Simulation summary

the zirconium copper germanide ZrCuGe₂ [#129] was studied in MACE-MPA-0 (machine-learned potential) (remark: without LO-TO splitting), where its highest-frequency Γ mode without LO–TO splitting equals 232 cm⁻¹.
the Y-Ti-Zr compound YTiZr [#156] (in the unit cell of YScZr) was studied in HSE, where its near-Fermi-level density of states (DOS, window half-width ≈ 0.2 eV) equals 1.350 states/eV per atom and its avg. Fermi velocity vF equals 2.300 10⁵ m/s.
Within r²SCAN, Re₂WS₅Te [#8] (remark: doubtful: it includes the strain energy of another functional's geometry) is found to have an E_f of -0.45 eV atom⁻¹.
the strontium thallium tantalum oxide Sr₂TlTaO₆ [#225] was studied in HSE, where its bulk modulus K equals 155 GPa.
Within HSE, the La-Y-Ga compound LaY₂Ga [#123] is found to have a near-Fermi-level density of states (DOS, window half-width ≈ 0.2 eV) of 0.796 states/eV per atom and an avg. Fermi velocity vF of 3.545 10⁵ m/s.
Within N12, Al4AsSbBi2 [P2/m] (at 0.5 GPa) is found to have a near-Fermi-level density of states (DOS, window half-width ≈ 0.2 eV) of 0.404 states/eV per atom.
the Al-Ag-Cu compound AlAgCu₂ [#99] was studied in MACE-MPA-0 (machine-learned potential), where its single-crystal elastic constant C44 equals 66.34 GPa and its Poisson's ratio from the Hill-averaged bulk and shear moduli equals 0.396.
Al₂Cu₂STe₃ [#5] was studied in DD-r2SCANH, where its computed energy gap equals 2.19 eV.
RuOF [P3m1] was studied in rVV10, where its E_f equals -1.13 eV atom⁻¹.
Within r2SCAN+SOC, GeSi₆C [#156] (in the unit cell of SnSi₆C) is found to have a near-Fermi-level density of states (DOS, window half-width ≈ 0.2 eV) of 0.057 states/eV per atom.
Within LAK, the scandium gallium aluminum nitride ScGaAl₂N₄ [#25] (remark: doubtful) is found to have a hole eff. mass (directional harmonic avg.) of 2.242 mₑ.
Within BEEF-vdW, the cesium indium zirconium fluoride CsInZrF₆ [#5] is found to have an E_f of -3.27 eV atom⁻¹.
Within r2SCAN+D3(BJ), PbNa₂OTe [#123] is found to have a median energy of optical transitions of 2.490 eV.
Al₂Ga₃N₄P [#160] (biaxially strained by -0.5% in the (101̄0) plane) was studied in r²SCAN, where its volume equals 12.4 Å³ per atom.
Within HISS, P₂Te₅ [#43] is found to have a computed energy gap of 1.23 eV.
Within v2-sregTM, the mercury cadmium tin telluride HgCd₂Sn₂Te₅ [#44] (in the unit cell of HgPb₂Sn₂Te₅) is found to have a near-Fermi-level density of states (DOS, window half-width ≈ 0.2 eV) of 0.284 states/eV per atom.
Within PET-MAD-S 1.6 (machine-learned potential), the Sr-Mg-Al compound SrMgAl₄ [#191] is found to have a single-crystal elastic constant C44 of 26.31 GPa, a Poisson's ratio from the Hill-averaged bulk and shear moduli of 0.247, a longitudinal acoustic velocity (polycrystalline average) of 5.520 km s⁻¹, a polycrystalline transverse sound velocity of 3.199 km s⁻¹ and a Debye temperature from elastic constants of 375.2 K.
Within HSE, Mg₂BN₂Cl [#15] (in the unit cell of Mg₂BN₂Br) is found to have a computed lowest direct bandgap of 5.016 eV.
the rubidium platinum phosphide Rb₂PtP₂ [#63] was studied in PET-OMAD-S (machine-learned potential), where its E_f equals -0.53 eV atom⁻¹.
Al₂In₂SbAs₃ [#115] (uniaxially strained by -0.75% along [001]) was studied in GGA-PBEsol, where its computed lowest direct bandgap equals 0.315 eV.
MgZnS2 [R-3m] was studied in GW (G0W0 from r2SCAN), where its computed lowest direct bandgap equals 4.077 eV.
Within GGA-PBEsol, W [#223] (remark: without LO-TO splitting) is found to have a highest-frequency Γ mode without LO–TO splitting of 254 cm⁻¹.
AlGa₂NP₂ [#156] (biaxially strained by +2% in the (0001) plane) was studied in PBEsol+D3, where its strain energy equals 8.341 meV per atom and its mean biaxial stress (tension positive) equals 3.717 GPa.
Within HSE, Li₃PO₄ [#215] is found to have a volume of 15.3 Å³ per atom. Experiment gives Li3PO4 (Pnma) a volume of 9.83 Å³/atom (diffraction).
Within WC, Sc₃Cu₃SiSe₈ [#81] (remark: doubtful: it includes the strain energy of another functional's geometry) is found to have an E_f of -0.82 eV atom⁻¹.
In₂CdSiO₆ [#146] was studied in r²SCAN, where its density equals 6.763 g/cm³, its average nearest-neighbour interatomic distance equals 1.913 Å, its a equals 5.308 Å, its lattice constant c equals 14.07 Å and its average nearest-neighbor distance at the 3-coordinate Cd site equals 2.166 Å.
Within GGA-PBEsol, perovskite ZnKF₃ (under an applied pressure of 15 GPa) is found to have a lowest q = 0 optical phonon frequency ν_opt (minus sign if imaginary) of 149.3 cm⁻¹.
Within r²SCAN, Zr2CoSi2 [Immm] is found to have a lowest q = 0 optical phonon frequency ν_opt (minus sign if imaginary) of 157.5 cm⁻¹.
NbPt [Pmma] was studied in mBEEF, where its near-Fermi-level density of states (DOS, window half-width ≈ 0.2 eV) equals 0.804 states/eV per atom and its avg. Fermi velocity vF equals 4.271 10⁵ m/s.
Within r2SCAN+D3(BJ), Sn₃TeSe₈ [#166] is found to have an E_f of -0.32 eV atom⁻¹.
Within HSE, VW₃Si₂C₆ [#156] (under an applied pressure of 5 GPa) is found to have a volume of 11.4 Å³ per atom.
the Ta-W compound TaW₃ [#10] was studied in HSE, where its near-Fermi-level density of states (DOS, window half-width ≈ 0.2 eV) equals 0.284 states/eV per atom and its avg. Fermi velocity vF equals 7.880 10⁵ m/s.